Simulation summary

Zr₂Co₂Pd [Immm] was studied in PET-OMat-S (machine-learned potential), where its G_VRH equals 33.67 GPa, its Hill-averaged Young's modulus equals 94.16 GPa, its maximum phonon frequency at Γ (simulation cell) equals 275.1 cm⁻¹, its polycrystalline Poisson's ratio ν (Hill average) equals 0.399, its longitudinal sound velocity vl (polycrystalline) equals 4.876 km s⁻¹ and its transverse elastic wave velocity in the polycrystal equals 2.002 km s⁻¹. Li₂TiCrSe₄ [P2/m] was studied in MACE-MPA-0 (machine-learned potential), where its G_VRH equals 27.64 GPa, its Hill-averaged Young's modulus equals 69.67 GPa, its maximum phonon frequency at Γ (simulation cell) equals 266.2 cm⁻¹, its polycrystalline Poisson's ratio ν (Hill average) equals 0.260, its longitudinal sound velocity vl (polycrystalline) equals 4.265 km s⁻¹ and its transverse elastic wave velocity in the polycrystal equals 2.428 km s⁻¹. BaSr2TeSe2 [Cc] was studied in MACE-MPA-0+D3(BJ) (machine-learned potential), where its G_VRH equals 24.41 GPa, its Hill-averaged Young's modulus equals 60.54 GPa, its maximum phonon frequency at Γ (simulation cell) equals 150.1 cm⁻¹, its polycrystalline Poisson's ratio ν (Hill average) equals 0.240, its longitudinal sound velocity vl (polycrystalline) equals 3.841 km s⁻¹ and its transverse elastic wave velocity in the polycrystal equals 2.246 km s⁻¹. MgZn₃Hg₂TeSSe₄ [Cm] ((1+1) SL) was studied in PET-OMAD-S (machine-learned potential), where its G_VRH equals 18.01 GPa, its Hill-averaged Young's modulus equals 48.56 GPa, its maximum phonon frequency at Γ (simulation cell) equals 348.5 cm⁻¹, its polycrystalline Poisson's ratio ν (Hill average) equals 0.348, its longitudinal sound velocity vl (polycrystalline) equals 3.588 km s⁻¹ and its transverse elastic wave velocity in the polycrystal equals 1.732 km s⁻¹. TiMnV₄Mo₂ [Pmmm] ((1+1) SL) was studied in PET-OMat-S (machine-learned potential), where its G_VRH equals 43.19 GPa, its Hill-averaged Young's modulus equals 120.2 GPa, its polycrystalline Poisson's ratio ν (Hill average) equals 0.392, its longitudinal sound velocity vl (polycrystalline) equals 5.739 km s⁻¹, its transverse elastic wave velocity in the polycrystal equals 2.417 km s⁻¹ and its elastic-constant Debye temperature TD equals 337.6 K. PtMn₄ [I4/m] was studied in PET-OMat-S (machine-learned potential) (remark: not the ground state), where its G_VRH equals 74.35 GPa, its Hill-averaged Young's modulus equals 198.9 GPa, its c11 equals 277.1 GPa, its c12 equals 140.6 GPa, its c13 equals 179.1 GPa and its c33 equals 293.1 GPa. FeNiPd3Au [Pmmm] (1 + 1 superlattice) was studied in PET-OMat-S (machine-learned potential), where its G_VRH equals 56.41 GPa, its Hill-averaged Young's modulus equals 150.8 GPa, its polycrystalline Poisson's ratio ν (Hill average) equals 0.336, its longitudinal sound velocity vl (polycrystalline) equals 4.376 km s⁻¹, its transverse elastic wave velocity in the polycrystal equals 2.173 km s⁻¹ and its elastic-constant Debye temperature TD equals 297.0 K. Within PET-OMat-S (machine-learned potential), Co2Cu2NiAg [Amm2] (1 + 1 superlattice) is found to have a G_VRH of 49.11 GPa, a Hill-averaged Young's modulus of 132.8 GPa, a maximum phonon frequency at Γ (simulation cell) of 248.3 cm⁻¹, a polycrystalline Poisson's ratio ν (Hill average) of 0.352, a longitudinal sound velocity vl (polycrystalline) of 4.836 km s⁻¹ and a transverse elastic wave velocity in the polycrystal of 2.312 km s⁻¹. Within PET-MAD-S 1.6 (machine-learned potential), SrMg₂Cu [Cmcm] is found to have a G_VRH of 18.19 GPa, a Hill-averaged Young's modulus of 45.94 GPa, a maximum phonon frequency at Γ (simulation cell) of 238.7 cm⁻¹, a polycrystalline Poisson's ratio ν (Hill average) of 0.263, a longitudinal sound velocity vl (polycrystalline) of 4.156 km s⁻¹ and a transverse elastic wave velocity in the polycrystal of 2.357 km s⁻¹. wurtzite InP was studied in HSE06 hybrid DFT, where its G_VRH equals 35.61 GPa, its Hill-averaged Young's modulus equals 90.76 GPa, its c11 equals 117.6 GPa, its c12 equals 46.17 GPa, its c13 equals 34.64 GPa and its c33 equals 137.5 GPa. Experimentally, InP (F-43m) has a shear modulus of 34 GPa. Experimentally, InP (zincblende, F-43m) has a Young's modulus of 93.8 GPa (isotropic polycrystal average). Pd2Pt2CoNi [P21/m] (2 + 2 superlattice) was studied in EAM (force field), where its G_VRH equals 63.96 GPa, its Hill-averaged Young's modulus equals 175.3 GPa, its polycrystalline Poisson's ratio ν (Hill average) equals 0.371, its longitudinal sound velocity vl (polycrystalline) equals 4.589 km s⁻¹, its transverse elastic wave velocity in the polycrystal equals 2.081 km s⁻¹ and its elastic-constant Debye temperature TD equals 293.3 K. TiIr2Cu [P4/mmm] was studied in PET-OMat-S (machine-learned potential), where its G_VRH equals 101.7 GPa, its Hill-averaged Young's modulus equals 265.8 GPa, its c11 equals 330.5 GPa, its c12 equals 149.8 GPa, its c13 equals 202.2 GPa and its c33 equals 293.1 GPa. Within MACE-MPA-0 (machine-learned potential), Pt₃PdCoNiSi₃Ge₃ [Pm] ((1+1) SL) is found to have a G_VRH of 49.87 GPa, a Hill-averaged Young's modulus of 135.5 GPa, a maximum phonon frequency at Γ (simulation cell) of 330.8 cm⁻¹, a polycrystalline Poisson's ratio ν (Hill average) of 0.358, a longitudinal sound velocity vl (polycrystalline) of 4.593 km s⁻¹ and a transverse elastic wave velocity in the polycrystal of 2.159 km s⁻¹. Within PET-OMAD-S (machine-learned potential), Ca4AgAuN2 [C2/m] (2 + 2 superlattice) is found to have a G_VRH of 33.15 GPa, a Hill-averaged Young's modulus of 83.19 GPa, a polycrystalline Poisson's ratio ν (Hill average) of 0.255, a longitudinal sound velocity vl (polycrystalline) of 4.363 km s⁻¹, a transverse elastic wave velocity in the polycrystal of 2.503 km s⁻¹ and an elastic-constant Debye temperature TD of 308.3 K. CsNaZn2AsP [Pm] (2 + 2 superlattice) was studied in PET-OMat-S (machine-learned potential), where its G_VRH equals 13.70 GPa, its Hill-averaged Young's modulus equals 34.24 GPa, its polycrystalline Poisson's ratio ν (Hill average) equals 0.249, its longitudinal sound velocity vl (polycrystalline) equals 3.143 km s⁻¹, its transverse elastic wave velocity in the polycrystal equals 1.817 km s⁻¹ and its elastic-constant Debye temperature TD equals 202.2 K. Mn₂CoRhZn₄ [P4/mmm] ((1+1) SL) was studied in MACE-MPA-0 (machine-learned potential), where its G_VRH equals 54.76 GPa, its Hill-averaged Young's modulus equals 145.2 GPa, its c11 equals 187.1 GPa, its c12 equals 132.5 GPa, its c13 equals 117.2 GPa and its c33 equals 154.2 GPa. Within PET-OMat-S (machine-learned potential), CaUSi₄ [Pmma] ((2+2) SL) (remark: not the ground state) is found to have a G_VRH of 35.23 GPa, a Hill-averaged Young's modulus of 92.56 GPa, a polycrystalline Poisson's ratio ν (Hill average) of 0.314, a longitudinal sound velocity vl (polycrystalline) of 4.764 km s⁻¹, a transverse elastic wave velocity in the polycrystal of 2.483 km s⁻¹ and an elastic-constant Debye temperature TD of 310.5 K. Within DFT (PBEsol), RbBaP [F4̄3m] is found to have a G_VRH of 10.02 GPa, a Hill-averaged Young's modulus of 26.45 GPa, a c11 of 46.44 GPa, a c12 of 13.57 GPa, a c44 of 7.11 GPa and a maximum phonon frequency at Γ (simulation cell) of 168.0 cm⁻¹. Within MACE-MPA-0 (machine-learned potential), Cs₃RbSn₄Bi₂Sb₂ [Cm] ((1+1) SL) is found to have a G_VRH of 8.70 GPa, a Hill-averaged Young's modulus of 22.30 GPa, a maximum phonon frequency at Γ (simulation cell) of 137.9 cm⁻¹, a polycrystalline Poisson's ratio ν (Hill average) of 0.282, a longitudinal sound velocity vl (polycrystalline) of 2.315 km s⁻¹ and a transverse elastic wave velocity in the polycrystal of 1.276 km s⁻¹. Ba₂MgCu₃P₄ [P4̄m2] was studied in PET-OMAD-S (machine-learned potential), where its G_VRH equals 40.85 GPa, its Hill-averaged Young's modulus equals 103.5 GPa, its c11 equals 123.6 GPa, its c12 equals 58.82 GPa, its c13 equals 51.56 GPa and its c33 equals 98.52 GPa. TiAlB₄ [P6/mmm] ((1+1) SL) was studied in PET-MAD-S 1.6 (machine-learned potential), where its G_VRH equals 111.2 GPa, its Hill-averaged Young's modulus equals 280.9 GPa, its c11 equals 506.4 GPa, its c12 equals 43.43 GPa, its c13 equals 81.98 GPa and its c33 equals 361.3 GPa. ordered Cd₀.₅Hg₀.₅Te [P3m1] ((1+1) SL) was studied in PET-OMat-S+D3(BJ) (machine-learned potential), where its G_VRH equals 12.61 GPa, its Hill-averaged Young's modulus equals 34.27 GPa, its polycrystalline Poisson's ratio ν (Hill average) equals 0.359, its longitudinal sound velocity vl (polycrystalline) equals 2.914 km s⁻¹, its transverse elastic wave velocity in the polycrystal equals 1.367 km s⁻¹ and its elastic-constant Debye temperature TD equals 140.1 K. HfZrTiRuN₄ [Pm] ((2+2) SL) was studied in PET-MAD-S 1.6 (machine-learned potential), where its G_VRH equals 130.9 GPa, its Hill-averaged Young's modulus equals 334.6 GPa, its polycrystalline Poisson's ratio ν (Hill average) equals 0.278, its longitudinal sound velocity vl (polycrystalline) equals 6.792 km s⁻¹, its transverse elastic wave velocity in the polycrystal equals 3.769 km s⁻¹ and its elastic-constant Debye temperature TD equals 567.4 K. KAgBr2 [P4/mmm] (1 + 1 superlattice) was studied in DFT (PBEsol), where its G_VRH equals 10.02 GPa, its Hill-averaged Young's modulus equals 26.86 GPa, its polycrystalline Poisson's ratio ν (Hill average) equals 0.341, its longitudinal sound velocity vl (polycrystalline) equals 3.017 km s⁻¹, its transverse elastic wave velocity in the polycrystal equals 1.483 km s⁻¹ and its elastic-constant Debye temperature TD equals 163.3 K. ordered Zr₀.₅Hf₀.₅Si [Pmn2₁] was studied in PET-MAD-S 1.6 (machine-learned potential), where its G_VRH equals 89.85 GPa, its Hill-averaged Young's modulus equals 220.4 GPa, its maximum phonon frequency at Γ (simulation cell) equals 401.2 cm⁻¹, its polycrystalline Poisson's ratio ν (Hill average) equals 0.226, its longitudinal sound velocity vl (polycrystalline) equals 5.702 km s⁻¹ and its transverse elastic wave velocity in the polycrystal equals 3.391 km s⁻¹. TaNbB₃ [Amm2] ((1+1) SL) was studied in PET-OMat-S (machine-learned potential), where its G_VRH equals 203.6 GPa, its Hill-averaged Young's modulus equals 490.0 GPa, its maximum phonon frequency at Γ (simulation cell) equals 770.5 cm⁻¹, its polycrystalline Poisson's ratio ν (Hill average) equals 0.204, its longitudinal sound velocity vl (polycrystalline) equals 7.384 km s⁻¹ and its transverse elastic wave velocity in the polycrystal equals 4.505 km s⁻¹. AlN was studied in HSE06 hybrid DFT, where its G_VRH equals 132.1 GPa, its Hill-averaged Young's modulus equals 328.8 GPa, its c11 equals 411.0 GPa, its c12 equals 142.9 GPa, its c13 equals 109.5 GPa and its c33 equals 385.3 GPa. Experiment gives AlN (P63mc) a shear modulus of 135 GPa (isotropic average of measured elastic constants), a Young's modulus of 350 GPa (typical value), a C11 of 410 GPa, a C12 of 149 GPa, a C13 of 100 GPa (wurtzite, 300 K) and a C33 of 390 GPa (wurtzite, 300 K). LiCaCl₃ [R3c] was studied in MACE-MPA-0 (machine-learned potential), where its G_VRH equals 10.57 GPa, its Hill-averaged Young's modulus equals 24.72 GPa, its c11 equals 33.49 GPa, its c12 equals 9.06 GPa, its c13 equals 3.03 GPa and its c33 equals 20.30 GPa. Within GAM, ordered PbSe₀.₅S₀.₅ [P4/mmm] ((1+1) SL) is found to have a G_VRH of 25.74 GPa, a Hill-averaged Young's modulus of 64.15 GPa, a polycrystalline Poisson's ratio ν (Hill average) of 0.246, a longitudinal sound velocity vl (polycrystalline) of 3.276 km s⁻¹, a transverse elastic wave velocity in the polycrystal of 1.901 km s⁻¹ and an elastic-constant Debye temperature TD of 200.7 K. Ta₄MoWFe₂ [P4/mmm] ((1+1) SL) was studied in EAM (force field), where its G_VRH equals 72.79 GPa, its Hill-averaged Young's modulus equals 193.0 GPa, its c11 equals 242.9 GPa, its c12 equals 156.8 GPa, its c13 equals 148.8 GPa and its c33 equals 271.6 GPa. CoVS3 [P21/m] was studied in MACE-MPA-0 (machine-learned potential), where its G_VRH equals 42.82 GPa, its Hill-averaged Young's modulus equals 105.7 GPa, its polycrystalline Poisson's ratio ν (Hill average) equals 0.235, its longitudinal sound velocity vl (polycrystalline) equals 5.277 km s⁻¹, its transverse elastic wave velocity in the polycrystal equals 3.107 km s⁻¹ and its elastic-constant Debye temperature TD equals 411.8 K. ordered YSn₀.₅Ge₀.₅ [Amm2] ((1+1) SL) was studied in MACE-MPA-0 (machine-learned potential), where its G_VRH equals 44.19 GPa, its Hill-averaged Young's modulus equals 109.4 GPa, its maximum phonon frequency at Γ (simulation cell) equals 179.5 cm⁻¹, its polycrystalline Poisson's ratio ν (Hill average) equals 0.237, its longitudinal sound velocity vl (polycrystalline) equals 4.612 km s⁻¹ and its transverse elastic wave velocity in the polycrystal equals 2.707 km s⁻¹.